Calculated properties

Crystal & Symmetry & Case & Functional & Remark & Net magnetic moment [μB/atom] & measured \\
\hline
Fe3Ni5 & R3m & (11-20) surface, 4.9 Å film & N12 & - & 1.35 & - \\
Mn2Rh3Ge & P-3m1 & (11-20) surface, 8.5 Å film & WC & - & 1.41 & - \\
ErH3O3 (0001) & No. 176 & 7.0 Å film & optPBE-vdW & not the ground state & 0.43 & - \\
barium calcium ruthenium oxide Ba2CaRuO6 & No. 225 & (110) facet, 8.8 Å film & r²SCAN & not the ground state & 0.20 & - \\
V-Ru-Co-Ga compound VRuCoGa & No. 216 & - & PBEsol & - & 0.24 & VRuCoGa (alloy, Pm-3m): saturation moment per atom = 0.21 μB (5 K, VSM magnetisation isotherm up to 40 kOe) \\
barium manganese oxide Ba2MnO4 & No. 139 & (001) facet, 13.1 Å film & vdW-DF-cx & not the ground state & 0.43 & - \\
Zr2NiZn3 & - & (10-10) film, about 9 Å thick (on the ordered crystal's own axes), with Li for the outermost Zn & HSE06 & - & 0.41 & - \\
Ti-Fe-Ir compound Ti3FeIr2 & No. 123 & (110) facet, 4.1 Å film & r²SCAN & - & 0.30 & - \\